First-principles data

Q: What does DFT (LDA) give for Au2AgSn in P4/mmm?
A: The density of states within about 0.2 eV of the Fermi level is 0.277 states/eV per atom and the mean Fermi velocity is 10.04 10⁵ m/s.

Task: estimate the RPA@r²SCAN result for CaSrO₂ in R-3m.
Answer: formation energy -3.11 eV/atom

Q: What does DFT (r2SCAN) give for Al₂SrTe₄ in I422?
A: The shear modulus (Hill average) is 16.22 GPa, the Young's modulus (Hill average) is 40.47 GPa, the elastic constant C11 is 36.46 GPa, the elastic constant C12 is 20.26 GPa and the elastic constant C13 is 15.15 GPa.

Task: estimate the PET-OMat-S (machine-learned potential) result for Ca4AlAs in P4/mmm.
Answer: lowest optical phonon at the zone centre (negative if imaginary) 63.81 cm⁻¹

Q: What does PET-OMAD-S (machine-learned potential) give for AlAuCu₆ in P-6m2?
A: The volume is 12.5 Å³/atom.

Task: estimate the DFT-PBEsol result for Ag₄Ni in I4/m.
Answer: volume 15.4 Å³/atom

Q: What does SOGGA give for SnNbTiHf in P4mm?
A: The density of states within about 0.2 eV of the Fermi level is 0.690 states/eV per atom and the mean Fermi velocity is 3.809 10⁵ m/s.

Q: What does DFT (r2SCAN) give for yttrium pentaphosphide in P2₁/m (+1.6% uniaxial strain along [010]) (remark: without LO-TO splitting)?
A: The highest zone-center phonon frequency is 501 cm-1.

Task: estimate the WC result for D022 Ni₃Nb.
Answer: density of states within about 0.4 eV of the Fermi level 0.531 states/eV per atom

Task: estimate the DFT (r2SCAN) result for Fe₂CaSi₂N in I4/mmm.
Answer: volume 13.9 Å³/atom

Experiment gives unstrained SrV2O6 (Pnma) a volume of 12.49 Å³/atom (diffraction).
Q: What does CHGNet 0.3.0+D3(BJ) (machine-learned potential) give for strontium metavanadate in C2/m (+0.8% biaxial strain in the (010) plane)?
A: The volume is 13.3 Å³/atom.

Task: estimate the r²SCAN+D3(BJ)-ATM result for AuPtRuV in Pmmm (remark: doubtful).
Answer: volume 14.8 Å³/atom

Q: What does PET-OMat-S (machine-learned potential) give for iron tetranitride in P-1 (-3% biaxial strain in the (001) plane, other dimensions held) (remark: without LO-TO splitting)?
A: The highest zone-center phonon frequency is 1229 cm-1.

Q: What does hybrid DFT (HSE06) give for Nb₂WZrN₄ in P3m1?
A: The density of states within about 0.2 eV of the Fermi level is 0.320 states/eV per atom.

Task: estimate the TASK result for InTlFrCl₃ in Cmmm.
Answer: mean electron effective mass 0.62 m_e

Task: estimate the LDA (VWN) result for Ga₂Ag₂MgSr in P-3m1.
Answer: density of states within about 0.2 eV of the Fermi level 0.411 states/eV per atom

Q: What does DFT-PBEsol give for SnVTi₂ in Ama2?
A: The density of states within about 0.2 eV of the Fermi level is 1.698 states/eV per atom.

Task: estimate the DFT-PBEsol result for K2CdO2 in I4/mmm.
Answer: formation energy -1.14 eV/atom

Q: What does CHGNet 0.3.0 (machine-learned potential) give for iridium monoboride in P-6m2 (remark: without LO-TO splitting)?
A: The highest zone-center phonon frequency is 426 cm-1.

Q: What does PET-MAD-S 1.6 (machine-learned potential) give for CdNa₂SiS₃Te in Cm (remark: without LO-TO splitting)?
A: The highest zone-center phonon frequency is 532 cm-1.

Task: estimate the DFT-PBEsol result for AlZn₂Ca in R-3m.
Answer: phonon-limited resistivity at 300 K 20.0 μΩ cm

Q: What does DFT-PBEsol give for Ru₆Nb₂B in Fm-3m (remark: without LO-TO splitting)?
A: The highest zone-center phonon frequency is 684 cm-1.

Task: estimate the vdW-DF-cx result for SnAgY₂ in Fm-3m.
Answer: lowest optical phonon at the zone centre (negative if imaginary) 83.60 cm⁻¹

Q: What does DFT (r2SCAN) give for SnCdPbS₃ in P3m1?
A: The calculated band gap is 0.66 eV.